Q: What does PBEsol+U give for the (100) surface of PuOBr (P4/nmm) (4.0 Å film)?
A: The ionization potential is 5.37 eV.

Task: estimate the DFT-r2SCAN result for rock-salt potassium bromide(001) surface (Fm$\bar{3}$m, #225) (thickness t = 16.4 Å).
Answer: share of 589 nm light that the free film absorbs 0.000 % and share of 193 nm light that the free film absorbs 4.184 %

Q: What does DFT-HSE06 give for monoclinic FeGa$_{2}$Y$_{8}$(100) surface (C2/m, #12) (thickness t = 8.5 Å)?
A: The calculated band gap is 0.00 eV.

Task: estimate the HISS result for tetragonal CaGa$_{2}$Ni$_{2}$(100) surface (P4/nmm, #129) (thickness t = 8.2 Å).
Answer: work function 3.88 eV

Task: estimate the HISS result for W11Mo5 (Pm).
Answer: density of states within about 0.4 eV of the Fermi level 0.313 states/eV per atom

Q: What does optB88-vdW give for trigonal Al$_{2}$C$_{2}$Nb$_{3}$Zr (P3m1, #156)?
A: The density of states within about 0.2 eV of the Fermi level is 0.401 states/eV per atom.

Task: estimate the DFT-PBEsol result for Hg2GeSiP4 (I-4).
Answer: bulk modulus 80 GPa

Task: estimate the DFT (LDA) result for monoclinic ordered In$_{0.5}$Ga$_{0.5}$S$_{0.25}$Se$_{0.75}$ (Pm, #6) (remark: doubtful: it includes the strain energy of another functional's geometry).
Answer: formation energy -0.53 eV/atom

Q: What does DFT-HSE06 give for a neutral Cl vacancy (site 2 of 2) in AgCuTl2Cl6 (I4/mmm) (30-atom cell)?
A: The density of states within about 0.4 eV of the Fermi level is 0.209 states/eV per atom.

Task: estimate the DFT-r2SCAN result for rhombohedral AlAs$_{2}$B (R3m, #160).
Answer: lattice constant a 3.695 Å and lattice constant c 36.97 Å

Task: estimate the DFT-r2SCAN result for SrGa2Te4 (Cccm).
Answer: calculated widest gap near the Fermi level 0.760 eV and calculated gap between filled and empty levels 0.760 eV
Experimentally, SrGa2Te4 (I4/mcm) has a band gap of 0.93 eV (powder, 295 K, diffuse reflectance).

Task: estimate the SCAN+rVV10 result for tetragonal AgAlCd$_{2}$Se$_{4}$(100) surface (I$\bar{4}$2m, #121) (thickness t = 15.0 Å) (remark: doubtful: it includes the strain energy of another functional's geometry).
Answer: surface energy 0.66 J/m2

Task: estimate the DFT-PBEsol result for the Ni$_{Zn}^{×}$ defect in tetragonal Al$_{2}$Ni$_{2}$Zn (P4/mbm, #127) (30-atom cell, μ$_{i}$ = μ$_{i}$(pure element)).
Answer: formation energy -0.04 eV

Q: What does DFT-r2SCAN give for rhombohedral InS$_{2}$Te (R$\bar{3}$m, #166)?
A: The volume is 25.6 Å³/atom.

Task: estimate the DFT-PBEsol result for monoclinic Co$_{4}$IrRu$_{2}$ (Cm, #8).
Answer: volume 12.0 Å³/atom

Task: estimate the rev-vdW-DF2 result for monoclinic ordered GaSe$_{0.75}$S$_{0.25}$ (Cm, #8).
Answer: formation energy -0.60 eV/atom

Q: What does MACE-MPA-0 (machine-learned potential) give for trigonal Cr$_{4}$Mo$_{2}$V$_{3}$(10$\bar{1}$0) surface (P$\bar{3}$m1, #164) (thickness t = 10.8 Å)?
A: The surface energy is 3.13 J/m2.

Task: estimate the vdW-DF3-opt2 result for tetragonal As$_{4}$CdIn$_{2}$Si (I$\bar{4}$2m, #121).
Answer: volume 26.6 Å³/atom

Q: What does DFT-r2SCAN give for Ca substituting for In in In2Ge2O7 (Fd-3m) (1 in 8)?
A: The lattice constant a is 9.766 Å, the mean distance from the doped site to its 2 nearest neighbours is 2.250 Å and the change in volume per atom is 0.848 %.

Task: estimate the DFT-HSE06 result for SrCaGa4O8 (Imm2).
Answer: lattice constant a 8.090 Å, lattice constant b 9.137 Å and lattice constant c 5.162 Å

Q: What does DFT-r2SCAN give for a two-dimensional (2D) nanosheet of monoclinic AgCrP$_{2}$S$_{6}$ (silver chromium thiophosphate) (P2/c, #13) (2-layer-thick film) (remark: not the ground state)?
A: The ionization potential is 6.21 eV.

Task: estimate the DFT-PBEsol result for the P$_{i}^{×}$ defect in B8 aluminum phosphide (P-rich environment, 48 atoms per supercell).
Answer: formation energy 2.07 eV

Q: What does PBEsol+SOC give for the P$_{i}^{×}$ defect in monoclinic MgO$_{10}$P$_{2}$V$_{2}$ (C2/m, #12) (simulation box of 30 atoms)?
A: The net spin moment of the cell is 7 μB, the largest spin moment on one atom is 2.163 μB and the largest orbital moment on one atom, in size is 0.066 μB.

Task: estimate the DFT (LDA) result for monoclinic AsNa$_{2}$Tl(010) surface (P2$_{1}$/m, #11) (thickness t = 6.8 Å).
Answer: electron affinity 2.82 eV